Q: What does AM05 give for Sc12MnCoTe4 in P-62m (at 2 GPa)?
A: The N(E) within ~0.4 eV of EF is 0.988 states/eV per atom.

Task: estimate the MACE-MPA-0 (machine-learned potential) result for ZnGeO₃ ilmenite.
Answer: elastic constant C44 20.66 GPa

Q: What does DFT-PBE give for In₈AsPSb₆ in Imm2 (+1.5% uniaxial strain along [100])?
A: The E_strain is 1.168 meV/atom and the σ (uniaxial, tension positive) is 0.743 GPa.

Q: What does DFT-PBE give for Li₂ZrWO₆ in R3 (remark: doubtful)?
A: The effective mass of electrons is 1.26 mₑ.

Q: What does PBE+D3(BJ) give for WVS₄ in P-6m2 (+1.5% shear strain between [0001] and [11-20])?
A: The calculated energy gap is 0.00 eV.

Task: estimate the DFT-PBE result for KNaCo₄Se₄ in C2/m (+0.75% biaxial strain in the (001) plane).
Answer: unit-cell edge length a 13.53 Å, b-axis length 3.893 Å, c lattice constant 7.691 Å, ρ 5.248 g/cm3, mean nearest-neighbour (NN) spacing 2.538 Å and shortest Co–X distance (X in the first shell) 2.336 Å

Task: estimate the SCAN result for SnC₂O₆ in C222 (at 2.5 GPa).
Answer: mean atomic volume 10.0 A^3/atom

Task: estimate the DFT-PBEsol result for V3AlC2 in P63/mmc.
Answer: mean atomic volume 10.7 A^3/atom

Q: What does rev-vdW-DF2 give for TiMoTe₄ in P-6m2 (at 6 GPa)?
A: The unit-cell edge length a is 3.527 Å, the c lattice constant is 13.10 Å, the ρ is 7.700 g/cm3, the mean nearest-neighbour (NN) spacing is 2.720 Å and the mean Te-site bond distance (CN = 3) is 2.720 Å.

Q: What does PET-OMat-S (machine-learned potential) give for TaZrCN in P3m1?
A: The softest optical mode frequency at q = 0 (negative if unstable) is 115.3 cm^-1.

Task: estimate the PET-OMat-S (machine-learned potential) result for HfV3O8 in Immm (remark: without LO-TO splitting).
Answer: highest Γ-point phonon frequency 786 cm^-1

Q: What does DFT-PBE give for TaTiCo₆Al₄ in Pmm2 (-1% biaxial strain in the (001) plane)?
A: The N(E) within ~0.4 eV of EF is 0.530 states/eV per atom, the spin polarization near EF is 27.97 %, the maximum site-projected spin moment is 0.610 μ_B, the E_strain is 2.212 meV/atom and the avg. in-plane stress (+ = tension) is -2.769 GPa.

Task: estimate the vdW-DF2 result for zinc-blende SnS.
Answer: total-energy difference E − E_Pnma 210.3 meV/atom

Task: estimate the PET-OMAD-S (machine-learned potential) result for γ-TiCu (-2% uniaxial strain along [001]).
Answer: E_strain 2.465 meV/atom and σ (uniaxial, tension positive) -2.944 GPa

Task: estimate the DFT-PBEsol result for fcc Co (spins alternating (111) planes).
Answer: N(E) within ~0.4 eV of EF 2.167 states/eV per atom and maximum site-projected spin moment 0.000 μ_B
Experiment gives Co (cubic close-packed (fcc), nanocrystalline, Fm-3m) an ordered moment of 1.8 μB (film, 21.6 nm, for Co, 300 K, SQUID magnetometry).

Q: What does DFT (LDA) give for La₂MnAlO₆ in P4/mmm?
A: The magnetization M is 0.26 Bohr magnetons per atom.